Within DFT (PBEsol), CaZnSi2N4 (space group I-4) is found to have a volume of 11.2 Å³ per atom.
orthorhombic BaPb₂O₃ (space group Imma) was studied in r2SCAN meta-GGA, where its volume equals 23.1 Å³ per atom.
monoclinic Cs₃RbCu₂P₂ (space group Pm) was studied in r2SCAN meta-GGA, where its volume equals 32.2 Å³ per atom.
Within HSE06 hybrid DFT, tetragonal BePbZn₂S₄ (space group I4̄2m) is found to have a volume of 21.0 Å³ per atom.
Within DFT-LDA, CaTl2SnSe4 (space group I-42m) is found to have a volume of 26.2 Å³ per atom.
Within r2SCAN meta-GGA, rhombohedral Be₃Zn₂SeTe₄ (space group R3m) (-1.5% [112̄0] uniaxial strain) is found to have a volume of 23.6 Å³ per atom.
tetragonal Sc₂CoAg (space group P4/mmm) (at a pressure of 1.5 GPa) was studied in DFT-LDA, where its volume equals 16.1 Å³ per atom.
rhombohedral Ba₂NF (space group R3̄m) ((0001) plane strained biaxially by +1.6%) was studied in DFT (PBEsol), where its volume equals 22.6 Å³ per atom.
Within DFT (PBEsol), tetragonal LaYMo₂B₂N₂ (space group P4mm) is found to have a volume of 13.6 Å³ per atom.
Within HSEsol, hexagonal Y₃ZnAl₃Si₂ (space group P6̄2m) is found to have a volume of 19.1 Å³ per atom.
monoclinic Cs₄SiCN₄ (space group C2/m) was studied in r2SCAN meta-GGA, where its volume equals 26.6 Å³ per atom.
Within r2SCAN meta-GGA, tetragonal Ga₂PN (space group P4/mmm) ((001) plane strained biaxially by +1.2%) is found to have a volume of 13.5 Å³ per atom.
Within mBEEF, A15 Mo₃Ir is found to have a volume of 14.9 Å³ per atom.
Within HSE06 hybrid DFT, tetragonal InGa₂Sn (space group P4/mmm) is found to have a volume of 23.0 Å³ per atom.
Within r2SCAN meta-GGA, tetragonal strontium metatantalate (SrTa₂O₆) (space group P4/mmm) is found to have a volume of 13.8 Å³ per atom. Measurements on SrTa2O6 (Pnma) find a volume of 13.12 Å³/atom (diffraction).
rhombohedral Sn₂AsTe (space group R3̄m) was studied in BEEF-vdW, where its volume equals 29.1 Å³ per atom.
rhombohedral Na₂LiAu₃C₆ (space group R32) was studied in DFT (PBEsol), where its volume equals 19.3 Å³ per atom.
Within SevenNet-0 (machine-learned potential), ScZrZn2 (space group P4/mmm) is found to have a volume of 18.9 Å³ per atom.
Within rSCAN, tetragonal HfZn₂Sb (space group I4̄m2) is found to have a volume of 18.2 Å³ per atom.
Within WC, NaLaHfSnO6 (space group R3) is found to have a volume of 13.2 Å³ per atom.
hexagonal Ti₂CP (space group P6₃/mmc) was studied in MACE-MPA-0 (machine-learned potential), where its volume equals 12.5 Å³ per atom.
TePCl (space group P3m1) was studied in r2SCAN+D3(BJ), where its volume equals 24.7 Å³ per atom.
Within DFT (PBEsol), tetragonal CaSnP₂ (space group I4̄2d) is found to have a volume of 25.8 Å³ per atom.
tetragonal CaAuLiGe₂ (space group I4̄m2) was studied in PET-OMat-S (machine-learned potential), where its volume equals 19.9 Å³ per atom.